1. Ga4RuCo2 (I4/mmm): DFT-r2SCAN V/N 13.7 A^3/atom
2. P4O7S (P-1): r2SCAN+rVV10 V/N 15.0 A^3/atom
3. Bi2MnHo6 (P-62m): r2SCAN+rVV10 V/N 27.7 A^3/atom
4. PuRb2Br6 (P4/mnc): r2SCAN+rVV10 V/N 35.0 A^3/atom
5. L12 Pt3Ag (Pm-3m): DFT-r2SCAN V/N 15.6 A^3/atom; vs observed: volume 14.83 Å³/atom (diffraction)
6. Sc2MgH2 (I4/mmm): DFT-r2SCAN V/N 14.6 A^3/atom
7. CuAs4S3Cl (Pbcm): r2SCAN+rVV10 V/N 23.9 A^3/atom
8. CuNaPO4 (P2_1/c): DFT-r2SCAN V/N 10.9 A^3/atom; vs observed: volume 10.92 Å³/atom (297 K, diffraction)